Ba8PbGeP2 [P4/mmm, tetragonal], 2:2 superlattice by r2SCAN+SOC (remark: doubtful: it includes the strain energy of another functional's geometry) → energy of formation -0.84 eV per atom
MnP-type palladium monosilicide [Pnma, orthorhombic] by HSE12 → computed band gap 0.00 eV [observed: band gap 0 eV (B31, a metal, no gap)]
RuNi [P4/nmm, tetragonal] by r2SCAN → energy of formation 0.14 eV per atom
V4MoWMnFe [Pmm2, orthorhombic], 1:1 superlattice by HSE06 → computed band gap 0.00 eV
Sc2TeSe [R3m, rhombohedral] by r2SCAN → density 5.407 g/cm³, mean distance to the nearest neighbour 2.765 Å, lattice constant a 3.904 Å, lattice constant c 20.70 Å, mean distance from Se to its 6 nearest neighbours 2.711 Å
Ca4LaLuGe2N2 [P4/mmm, tetragonal], 2:2 superlattice by r2SCAN → volume 21.9 Å³ per atom
BaLu2O2 [I4/mmm, tetragonal] by SevenNet-0 (machine-learned potential) → energy of formation -2.35 eV per atom
Ta2MoFe [P4/mmm] by PBEsol+DMFT → largest lasting moment of a d shell in the paramagnet 0.455 μB, largest instantaneous moment of a d shell 1.776 μB, mass enhancement of the quasiparticles 1.471
CuTlSe2 [I-42d] by MS-B86bl (remark: doubtful: it includes the strain energy of another functional's geometry) → energy of formation -0.16 eV per atom [observed: formation enthalpy -97.91 kJ/mol (298 K, EMF with Cu4RbCl3I2 solid electrolyte)]
VMoSe2Te2 [P3m1] by HSE06 → largest spin moment on one atom 1.366 μB
Cs2BaSrSb2 [Pccm, orthorhombic], 1:1 superlattice by LDA → hole mass (harmonic mean over directions) 1.317 m_e
Nb2NiRu [Pmmm, orthorhombic], 3:3 superlattice by r2SCAN → mean distance from Ni to its 14 nearest neighbours 2.855 Å
AgCuAlGaSe2Te2 [P2, monoclinic], 2:2 superlattice by r2SCAN → energy of formation -0.49 eV per atom
Rb2Pt3Se2S2 [Fmm2, orthorhombic], 1:1 superlattice by r2SCAN → mean electron mass 0.78 electron masses
LaFePdSb2 [P4/nmm, tetragonal] by MACE-MPA-0 (machine-learned potential) → volume 21.7 Å³ per atom
Y3GaN [Pm-3m, cubic] by LDA → computed band gap 0.00 eV